Simulation summary

an estimate of Ce³⁺'s light (PBEsol ΔSCF and a learned potential's force constants) run on Y3Rb2BO4N2 [R-3m] finished: estimated Stokes shift of the Ce³⁺ emission = 0.26 eV, estimated FWHM of each of the two Ce³⁺ emission bands at 300 K = 218 meV